First-principles data

* Ba₂CrReO₆ (Fm-3m): PBEsol (remark: doubtful) net spin moment 0.10 μ_B/atom
* Mn₂AsCl (P4mm), +4.5% shear strain between [110] and [001]: rev-vdW-DF2 net spin moment 0.00 μ_B/atom
* Zr₂VN₃ (P-3m1), on the lattice of Zr2NbN3: PBE net spin moment 0.16 μ_B/atom
* Li2Co3SbO8 (R-3m): r2SCAN net spin moment 0.00 μ_B/atom
* TaMoO₄ (P2₁/c), +2.25% shear strain between [001] and [010]: PBE net spin moment 0.49 μ_B/atom
* Mn₆PbGaC₂ (P4/mmm): revPBE net spin moment 0.91 μ_B/atom
* Cs₂CuF₄ (I4/mmm), at 2 GPa: LDA (remark: doubtful: the run may have ended in a false, metastable or unconverged electronic or spin state) net spin moment 0.00 μ_B/atom
* MnFeSb (P-62m): SCAN net spin moment 1.77 μ_B/atom
* Co (Fm-3m), +2.4% biaxial strain in the (001) plane: PW91 net spin moment 1.67 μ_B/atom [measured: unstrained Co (close-packed cubic, Fm-3m): saturation moment per atom 1.7 μB]
* Ge₂V₂Te₅ (P-3m1), P-3m1 order with 0% unlike pairs: HSEsol net spin moment 0.56 μ_B/atom
* V₃Fe₂Si₃ (Cmcm): PBE net spin moment 0.00 μ_B/atom
* Y₃Os₄Fe₄C₆ (Fmmm): PBE net spin moment 0.00 μ_B/atom
* Mn₂FeTe₃ (R-3c), at 4 GPa: PBE net spin moment 1.05 μ_B/atom
* BaMnF6 (Cmme): PBE+U net spin moment 0.38 μ_B/atom
* L10 PdFe: LDA net spin moment 1.61 μ_B/atom [measured: Fe0.5Pd0.5 (alloy, Fm-3m): saturation moment per atom 1.604 μB]
* Fe2CoPt2Ni3 (Pmm2): r2SCAN net spin moment 1.38 μ_B/atom